rhombohedral MnZrO3 (space group R3c), (0001)-plane biaxial strain: -2%
functional: DFT (PBE)
volume: 12.1 Å³ per atom

monoclinic ordered Sn0.25Ge0.5Si0.25O2 (space group P2/m)
functional: MACE-MPA-0 (machine-learned potential)
lowest optical phonon at the zone centre (negative if imaginary): 143.2 cm⁻¹

Al2SeS, sheet
functional: PET-OMAD-S (machine-learned potential)
energy of formation: -0.75 eV per atom

corundum-type Ti2O3
functional: DFT (PBEsol)
lattice constant a: 5.044 Å
lattice constant c: 13.89 Å
density: 4.679 g/cm³
mean distance to the nearest neighbour: 2.000 Å
shortest distance from O to its first shell of neighbours: 2.000 Å
longest distance from O to its first shell of neighbours: 2.057 Å
measured: a = 5.14, c = 13.66 Å (corundum), density 4.58 g/cm³ (corundum type, 298 K)

cubic EuTe (space group Fm-3m)
functional: DFT (PBE)
theoretical band gap: 0.00 eV
measured: band gap 2.0 eV (4f-5d, optical spectroscopy)

CuTe2Cl, two-dimensional crystal, +3.6% equibiaxial in-plane strain
functional: HSE06+D3(BJ)
ionization potential: 6.04 eV

WMo3Se2Te6 (space group P3m1), -1.5% uniaxial strain along [0001]
functional: HSE06@PBE
theoretical smallest direct gap: 1.328 eV

monoclinic Pb3ZrHf2O9 (space group Cm)
functional: r2SCAN meta-GGA
theoretical band gap: 3.53 eV

Ni3Al4 (space group R-3m)
functional: LAK
density of states within about 0.2 eV of the Fermi level: 0.545 states/eV per atom

cubic perovskite LiTaO3
functional: PET-MAD-S 1.6 (machine-learned potential)
volume: 12.1 Å³ per atom
measured: LiTaO3 (R3c): volume 10.56 Å³/atom (diffraction)

rutile TiO2 (space group P42/mnm), -1.6% uniaxial strain along [001]
functional: r2SCANh
theoretical band gap: 3.06 eV
measured: unstrained TiO2 (rutile, P42/mnm): band gap 3.0 eV (bulk)

monoclinic Ga2AlN3 (space group Cc), (001)-plane biaxial strain: -3%
functional: DFT (PBE)
hole mass (harmonic mean over directions): 0.503 m_e
energy relative to the unstrained cell: 29.56 meV/atom
mean in-plane stress, positive in tension: -14.43 GPa

trigonal PtZnGe2 (space group P-3m1)
functional: r2SCAN meta-GGA
density of states within about 0.2 eV of the Fermi level: 0.408 states/eV per atom
mean Fermi velocity: 7.979 10⁵ m/s

trigonal ordered HfS0.5Se1.5 (space group P3m1), (0001)-plane biaxial strain: -2%
functional: PBE+D3(BJ)
volume: 22.8 Å³ per atom

monoclinic ordered Ta1.5Nb0.5O5 (space group Cm)
functional: RPBE
remark: doubtful
mean electron mass: 0.42 electron masses

hexagonal MoSeTe (space group P-6m2), under biaxial strain of +2% in the (0001) plane, other dimensions fixed
functional: rev-vdW-DF2
mean distance to the nearest neighbour: 2.653 Å
shortest distance from Te to its first shell of neighbours: 2.723 Å
longest distance from Te to its first shell of neighbours: 2.723 Å